Simulation summary

r2SCAN+rVV10 predicts that the potassium indium tin sulfide KInSn₂S₆ in P1, No. 1 has a ΔEf of -0.74 eV/atom.
r2SCAN meta-GGA gives the barium platinum nitride Ba₂PtN₂ in I4/mmm, No. 139 a magnetization M of 0.00 μB per atom.
r2SCAN meta-GGA gives Sc3Be4Ge2 in P-3m1 a bulk modulus of 97 GPa.
GGA-PBEsol gives LiCuFe₂Te₂Se₂ in P222₁, No. 17 a magnetization M of 0.00 μB per atom.
HSE06 hybrid DFT gives K₆PBr₃ in R3̄, No. 148 a calculated bandgap energy of 0.86 eV.
HSE06 hybrid DFT gives the rubidium strontium tantalum oxide RbSr₂Ta₃O₁₀ in P4/mmm, No. 123 a calculated bandgap energy of 3.54 eV.
GGA-PBE gives the Li-La-Mg-Al compound Li₄LaMg₄Al₄ in I4/mmm, No. 139 a ΔEf of -0.17 eV/atom.
r2SCAN meta-GGA gives GdRh2P2 in P4/nmm (remark: the magnetic order is undecided) a largest local moment of 7.06 μ_B, a magnetisation μ0M of 0.00 T, an absolute value of the spin polarization at EF of 0.0 % and an energy of the lowest non-ferromagnetic order relative to the ferromagnetic state of -3 meV per magnetic atom.
r2SCAN+rVV10 predicts that brannerite-type magnesium metavanadate in C2/m, No. 12 has a mass per unit volume of 3.76 g/cc, an energy above the lowest-energy combination of other phases of -11 meV/atom and an atomization energy per atom of 5.90 eV/atom.
r2SCAN meta-GGA gives the strontium lanthanum phosphide Sr₃LaP₃ in Cc, No. 9 a magnetization M of 0.00 μB per atom.
r2SCAN+rVV10 predicts that the potassium sodium sulfide KNaS in P4̄3m, No. 215 has a mass per unit volume of 1.88 g/cc and an atomization energy per atom of 2.94 eV/atom.
derived from HSE06 under pressure (with r2SCAN+rVV10's cells and pressures) gives the rubidium silver iridium bromide Rb₂AgIrBr₆ in P3̄m1, No. 164 a magnitude of the HSE06 bandgap deformation potential aV of 2.49 eV.
r2SCAN meta-GGA predicts that the La-Zn compound La₂Zn₁₇ in R3̄m, No. 166 has a calculated bandgap energy of 0.00 eV.
r2SCAN meta-GGA gives the potassium copper molybdenum chloride KCu₂Mo₂Cl₉ in P6̄, No. 174 a volume per atom of 25.9 Å³ per atom.
GGA-PBE predicts that the rubidium lithium lutetium fluoride Rb₂LiLuF₆ in Fm3̄m, No. 225 has a ΔEf of -3.31 eV/atom.
r2SCAN meta-GGA gives rocksalt calcium telluride in Fm3̄m, No. 225 a magnetization M of 0.00 μB per atom.
r2SCAN meta-GGA predicts that Tl2CuNiF6 in P4/mmm has a ΔEf of -2.00 eV/atom.
HSE06 hybrid DFT predicts that CuGaSi₂P₄ in I4̄2m, No. 121 has a calculated bandgap energy of 1.21 eV.
GGA-PBE predicts that K2HfTe3 in C2/m has a calculated bandgap energy of 1.33 eV.
PBEsol, harmonic gives SrZrO₃ (SZO) in Imma, No. 74 a lowest zone-centre optic phonon wavenumber calculated with PBEsol (negative when imaginary) of 73 cm-1, a PBEsol wavenumber of the highest mode at q = 0 with no LO-TO correction of 786 cm-1, a lowest phonon frequency at cell-doubling q-points (PBEsol, negative if imaginary) of -69 cm-1, a largest imaginary phonon frequency from PBEsol (shown as negative, 0 if none) of -69 cm-1 and a PBEsol highest phonon frequency ω_max of 789 cm-1.
r2SCAN meta-GGA predicts that the ytterbium iridium arsenide YbIrAs in P6̄2m, No. 189 has a volume per atom of 17.9 Å³ per atom.
an optimally tuned hybrid (PBE-based) gives the lithium copper oxide LiCuO₂ in C2/m, No. 12 a SR exact-exchange weight from optimal tuning of 19.4 % and a WF spread Ω for the orbital used to tune the hybrid of 0.86 Å².
HSE06 hybrid DFT predicts that HfBrCl in P21/m has a calculated smallest valence-to-conduction band separation at the same k-point of 1.11 eV.
r2SCANh gives β-manganese dioxide in P4₂/mnm, No. 136 a ΔEf of -1.91 eV/atom. Measurements on it find a formation enthalpy of -124.2 kcal/mol, or -1.795 eV/atom (pyrolusite, 298 K).
HSE06 hybrid DFT predicts that the magnesium zinc nitride Mg₃Zn₃N₄ in Pmc2₁, No. 26 has a volume per atom of 12.0 Å³ per atom.
GGA-PBE gives AgBiOS in P4/nmm, No. 129 a ΔEf of -0.61 eV/atom.
HSE06 hybrid DFT gives Rb2WBr6Cl in I41/amd a calculated smallest valence-to-conduction band separation at the same k-point of 1.23 eV.
r2SCAN+rVV10 predicts that BaZrF₆ (barium hexafluorozirconate) in Cmme, No. 67 has a volume per atom of 14.6 Å³ per atom. Measurements on BaZrF6 (Cmme) find a volume of 15.02 Å³/atom (293 K, diffraction).
r2SCAN meta-GGA predicts that the ruthenium iridium silicide RuIrSi₂ in P2₁, No. 4 has a calculated bandgap energy of 0.00 eV.
r2SCAN meta-GGA predicts that the strontium mercury oxide SrHgO₂ in P6₃/mmc, No. 194 has a magnetization M of 0.00 μB per atom.
r2SCAN+U predicts that the cesium iron oxide Cs₂Fe₄O₉ in P3̄m1, No. 164 has a magnetization M of 0.00 μB per atom.
r2SCAN meta-GGA gives the Zr-Co-Al compound Zr₄CoAl₂ in Cmmm, No. 65 a mass per unit volume of 6.01 g/cc, an energy above the lowest-energy combination of other phases of 99 meV/atom, an atomization energy per atom of 5.29 eV/atom and a total DOS at the Fermi energy of 0.83 per eV per atom.